Computed values

Calculations on face-centered cubic Ag with PBE yield a lattice parameter a of 4.145 Å, a density ρ of 10.06 g/cm3 and an average distance from each atom to its closest neighbor of 2.931 Å. Measurements on it find a = 4.09 Å (fcc) and a density of 10.5 g/cm³ (bulk).

Calculations on Ge4SSe2Te [Pm, monoclinic] with rev-vdW-DF2 yield a lattice parameter a of 4.450 Å, a lattice parameter b of 3.919 Å, a c-axis lattice parameter of 11.07 Å, a density ρ of 5.230 g/cm3, an average distance from each atom to its closest neighbor of 2.560 Å and a lattice angle β of the conventional cell of 90.64 °.

With PBE+D3(BJ), we obtain for AgOSbTe [P3m1, trigonal] a lattice parameter a of 3.513 Å, a c-axis lattice parameter of 23.74 Å, a density ρ of 7.325 g/cm3, an average distance from each atom to its closest neighbor of 2.450 Å, a shortest Ag–neighbor distance in the first coordination shell of 2.326 Å and a distance from Ag to its farthest first-shell neighbor of 2.926 Å.

Calculations on Sc5In2N7 [I4/mmm] (-0.75% uniaxial strain along [001]) with PBE yield a lattice parameter a of 3.235 Å, a c-axis lattice parameter of 31.99 Å, a density ρ of 5.481 g/cm3, an average distance from each atom to its closest neighbor of 2.248 Å, a shortest In–neighbor distance in the first coordination shell of 2.287 Å and a distance from In to its farthest first-shell neighbor of 2.353 Å.

Calculations on S3Se5W4 [Cm, monoclinic] with PBE+D3(BJ) yield a lattice parameter a of 25.72 Å, a lattice parameter b of 3.232 Å, a c-axis lattice parameter of 5.595 Å, a density ρ of 8.972 g/cm3, an average distance from each atom to its closest neighbor of 2.461 Å and a lattice angle β of the conventional cell of 102.6 °.

With PBEsol, we obtain for AlGaP2 [R3m, rhombohedral] a lattice parameter a of 3.839 Å, a c-axis lattice parameter of 19.32 Å, a density ρ of 3.204 g/cm3 and an average distance from each atom to its closest neighbor of 2.296 Å.

With PBE, we obtain for CuLi2O8W2 [P-1, triclinic] (+1.5% uniaxial strain along [100]) a lattice parameter a of 5.168 Å, a lattice parameter b of 5.463 Å, a c-axis lattice parameter of 5.955 Å, a density ρ of 6.437 g/cm3, an average distance from each atom to its closest neighbor of 1.886 Å and a shortest Li–neighbor distance in the first coordination shell of 2.017 Å. In the lab, CuLi2O8W2 (P-1) shows a = 4.962, b = 5.492, c = 5.884 Å (powder XRD, on the paper's own axes).

With PBEsol, we obtain for Al2Ga [P-3m1, trigonal] a lattice parameter a of 2.858 Å, a c-axis lattice parameter of 7.002 Å, a density ρ of 4.146 g/cm3 and an average distance from each atom to its closest neighbor of 2.848 Å.

Calculations on Sn3HfTi2O9 [Cmmm] (at 2 GPa) with LDA yield a lattice parameter a of 5.566 Å, a lattice parameter b of 16.72 Å, a c-axis lattice parameter of 3.937 Å, a density ρ of 7.019 g/cm3, an average distance from each atom to its closest neighbor of 2.024 Å and a mean distance d_avg of the 12 nearest atoms from the Sn site of 2.790 Å.

With PBEsol, we obtain for MoWB8 [C2/m] (-1.2% uniaxial strain along [001]) a lattice parameter a of 7.619 Å, a lattice parameter b of 2.956 Å, a c-axis lattice parameter of 7.508 Å, a density ρ of 7.279 g/cm3, an average distance from each atom to its closest neighbor of 1.855 Å and a shortest B–neighbor distance in the first coordination shell of 1.770 Å.

Calculations on GaInN2 [Cm, monoclinic] (-1.6% uniaxial strain along [100]) with PBE yield a lattice parameter a of 12.29 Å, a lattice parameter b of 3.402 Å, a c-axis lattice parameter of 5.905 Å, a density ρ of 6.428 g/cm3, an average distance from each atom to its closest neighbor of 2.018 Å and a shortest In–neighbor distance in the first coordination shell of 2.127 Å.

Calculations on Al2InGaO6 [R3] with PBE yield a lattice parameter a of 5.069 Å, a c-axis lattice parameter of 13.49 Å, a density ρ of 5.549 g/cm3, an average distance from each atom to its closest neighbor of 1.926 Å, a shortest Al–neighbor distance in the first coordination shell of 1.888 Å and a distance from Al to its farthest first-shell neighbor of 2.011 Å.